{"compound": "InSiTe2S", "space_group": "C2", "system": "at 0.5 GPa", "method": "r²SCAN+D3(BJ)-ATM", "cell volume per atom [Å3/atom]": 28.0}
{"compound": "thallium oxychloride", "space_group": "Pmmn", "method": "rVV10", "cell volume per atom [Å3/atom]": 21.6}
{"compound": "Sr2SSe", "space_group": "R-3m", "method": "r2SCAN", "cell volume per atom [Å3/atom]": 29.3}
{"compound": "ZrCuAl2", "space_group": "P4/mmm", "method": "OFR2", "cell volume per atom [Å3/atom]": 16.0}
{"compound": "Ru2AlCu", "space_group": "R-3m", "method": "HSE06", "cell volume per atom [Å3/atom]": 13.3}
{"compound": "HfPdCuSi2", "space_group": "I-4m2", "method": "AM05", "cell volume per atom [Å3/atom]": 14.5}
{"compound": "Ag2Ga2SSe3", "space_group": "C2", "method": "PBEsol", "cell volume per atom [Å3/atom]": 23.3}
{"compound": "AlNbMo4", "space_group": "P-3m1", "method": "PBEsol", "cell volume per atom [Å3/atom]": 15.6}
{"compound": "Ti2Pt2NiCuAl2", "space_group": "P-4m2", "method": "HSE06", "cell volume per atom [Å3/atom]": 14.1}
{"compound": "AgAu5In2", "space_group": "I4/mmm", "method": "r2SCAN", "cell volume per atom [Å3/atom]": 18.4}
{"compound": "SbAsSe3", "space_group": "C2/m", "method": "r²SCAN+D3(BJ)", "cell volume per atom [Å3/atom]": 26.0}
{"compound": "niobium monosulfide", "space_group": "Pm-3m", "observed": "NbS (P-6m2): volume 15.55 Å³/atom (diffraction)", "method": "PBEsol", "cell volume per atom [Å3/atom]": 18.1}
{"compound": "TeCl", "space_group": "C2/m", "method": "optPBE-vdW", "cell volume per atom [Å3/atom]": 31.3}
{"compound": "HfZn", "space_group": "Pm-3m", "method": "PBEsol", "cell volume per atom [Å3/atom]": 17.3}
{"compound": "Ru3Sb", "space_group": "P6_3/mmc", "method": "SevenNet-0 (machine-learned potential)", "cell volume per atom [Å3/atom]": 15.7}
{"compound": "ordered Sn0.5Ge0.5Se2", "space_group": "I-4", "method": "PBEsol", "cell volume per atom [Å3/atom]": 28.6}